TASK gives Ba3Zr2S7 in P42/mnm (after r2SCAN+rVV10 structural relaxation) a calculated electronic band gap of 1.5 eV. In the lab, it shows a band gap of 1.28 eV (single crystal, 295 K, photoluminescence peak).
HSE06 with spin-orbit coupling gives cadmium thiogallate (CdGa2S4) (r2SCAN-optimized structure) a calculated electronic band gap of 3.3 eV. Experiment gives CdGa2S4 (I-4) a band gap of 3.44 eV (298 K, direct; nature of gap disputed, absorption).
PBE0 gives klockmannite cupric selenide in P63/mmc a calculated electronic band gap of 0.0 eV.
HSEsol predicts that BaY2CuO5 in Pnma has a calculated electronic band gap of 3.7 eV.
G0W0 from r2SCAN predicts that Na3MoO4Cl in P4/nmm (r2SCAN-optimized structure) has a calculated electronic band gap of 7.5 eV.
MS2 gives perovskite strontium metagermanate a calculated electronic band gap of 0.5 eV. When it is measured, the band gap is 2.8 eV (cubic perovskite).
G0W0 from HSE06 gives SrMgSnSe4 in Fdd2 (after r2SCAN+rVV10 structural relaxation) a calculated electronic band gap of 3.6 eV. Measurements on SrMgSnSe4 (orthorhombic) find a band gap of 1.8 eV.
vdW-DF-cx gives trirutile nickel tantalate a calculated electronic band gap of 1.3 eV.
vdW-DF2 predicts that caesium antimony bromide (Cs3Sb2Br9) in P-3m1 has a calculated electronic band gap of 1.9 eV. Measurements on it find an optical gap of 2.52 eV (powder, absorption edge).
HSE06+D3 gives chalcopyrite ZnGeP2 in I-42d a calculated electronic band gap of 1.9 eV. Experiment gives it a band gap of 2.2 eV (chalcopyrite, 0 K, direct).
PBE0 gives BaGd2ZnO5 in Pnma a calculated electronic band gap of 5.3 eV.
PBE+D3 predicts that cubic cadmium difluoride has a calculated electronic band gap of 3.0 eV. Experiment gives it a band gap of 8.0 eV (cubic fluorite).